| compound | symmetry | system | theory | remark | result | observed |
|---|---|---|---|---|---|---|
| tetragonal Pb₂Al₄PtSc₂ | I4/mmm | - | LDA | - | density of states within about 0.2 eV of the Fermi energy 0.404 states/eV per atom | - |
| SnGe3S4 | Pmmm | - | MS2 | - | density of states within about 0.2 eV of the Fermi energy 0.021 states/eV per atom | - |
| trigonal Cu₂TeSe₆ | P3̄1m | - | r²SCAN | doubtful | density of states within about 0.2 eV of the Fermi energy 0.599 states/eV per atom | - |
| tetragonal BiCuAg | I4/mmm | - | TPSS | - | density of states within about 0.2 eV of the Fermi energy 0.435 states/eV per atom | - |
| hexagonal MnMg₆As₂ | P6̄2m | -0.75% strain applied along the [0001] axis | HSE06 | - | density of states within about 0.2 eV of the Fermi energy 0.214 states/eV per atom; spin polarization near EF -78.41 %; largest atomic spin magnetic moment 4.232 μ_B | - |
| C40 tantalum disilicide | P6₄22 | under biaxial strain of -1.5% in the (0001) plane | SCAN | - | density of states within about 0.2 eV of the Fermi energy 0.362 states/eV per atom | - |
| monoclinic Pt₂Ir₃Mo | C2/m | same cell size and shape as MoIr₃Co₂ | PBEsol | - | density of states within about 0.2 eV of the Fermi energy 0.744 states/eV per atom | - |
| tetragonal Ni₂PdCu₅ | I4/mmm | - | rev-vdW-DF2 | - | density of states within about 0.2 eV of the Fermi energy 0.708 states/eV per atom | - |
| Nb2W3 | R-3m | - | HSE12 | - | density of states within about 0.2 eV of the Fermi energy 0.382 states/eV per atom | - |
| trigonal Ir₃Si₂ | P3̄m1 | under biaxial strain of +2% in the (0001) plane, other dimensions fixed | LDA (VWN) | - | density of states within about 0.2 eV of the Fermi energy 0.220 states/eV per atom | - |
| monoclinic Sn₂Zn₄La₃ | C2/m | - | WC | - | density of states within about 0.2 eV of the Fermi energy 0.617 states/eV per atom | - |
| orthorhombic uranium digermanide | Cmmm | under biaxial strain of +1.5% in the (100) plane | PBEsol | - | density of states within about 0.2 eV of the Fermi energy 1.723 states/eV per atom; spin polarization near EF 59.32 %; largest atomic spin magnetic moment 1.445 μ_B; strain energy per atom 3.993 meV/atom; average of the two in-plane principal stresses (tension taken as positive) 2.030 GPa | unstrained UGe2 (orthorhombic, Cmmm): ordered moment = 1.5 μB (single crystal, for U) |
| W2Si3C5 | Imm2 | - | mBEEF | - | density of states within about 0.2 eV of the Fermi energy 0.368 states/eV per atom | - |
| tetragonal GaFeV₂N | P4/mmm | - | PBEsol | - | density of states within about 0.2 eV of the Fermi energy 0.852 states/eV per atom; spin polarization near EF -9.59 %; largest atomic spin magnetic moment 1.476 μ_B | - |
| monoclinic Cu₂NiCo₂ | C2/m | - | optPBE-vdW | - | density of states within about 0.2 eV of the Fermi energy 1.037 states/eV per atom; spin polarization near EF -68.10 %; largest atomic spin magnetic moment 1.521 μ_B | - |
| tetragonal Cu₂USi₂ | P4/nmm | - | PBEsol | - | density of states within about 0.2 eV of the Fermi energy 1.543 states/eV per atom; spin polarization near EF 79.16 %; largest atomic spin magnetic moment 1.884 μ_B | Cu2USi2 (I4/mmm): ordered moment = 2 μB (for U, neutron powder diffraction) |
| rhombohedral BC₂V₆ | R3̄ | under biaxial strain of +1% in the (0001) plane, other dimensions fixed | r²SCAN | - | density of states within about 0.2 eV of the Fermi energy 0.745 states/eV per atom; average of the two in-plane principal stresses (tension taken as positive) 5.426 GPa | - |
| orthorhombic Al₃Sb₂Se | Immm | same cell size and shape as Sc₃Sb₂Se | SG4 | - | density of states within about 0.2 eV of the Fermi energy 0.290 states/eV per atom | - |
| monoclinic TaPt₂S₆ | C2/m | same cell size and shape as Zr₂TaS₆ | HSE06 | - | density of states within about 0.2 eV of the Fermi energy 0.333 states/eV per atom | - |
| cubic Cd₃SbBr₃ | Pm3̄m | under biaxial strain of -3.6% in the (111) plane | LDA | - | density of states within about 0.2 eV of the Fermi energy 0.188 states/eV per atom | - |
| tetragonal Ni₄Ti₃ | I4/mmm | - | GAM | - | density of states within about 0.2 eV of the Fermi energy 1.176 states/eV per atom | - |
| WMo7 | Fm-3m | - | rVV10 | - | density of states within about 0.2 eV of the Fermi energy 1.360 states/eV per atom | - |
| rhombohedral Rh₇Ag | R3̄m | - | PBEsol | - | density of states within about 0.2 eV of the Fermi energy 1.217 states/eV per atom | - |
| tetragonal Ni₂PdCoFe₄ | I4/mmm | - | PBEsol | - | density of states within about 0.2 eV of the Fermi energy 0.845 states/eV per atom; spin polarization near EF -57.17 %; largest atomic spin magnetic moment 2.619 μ_B | - |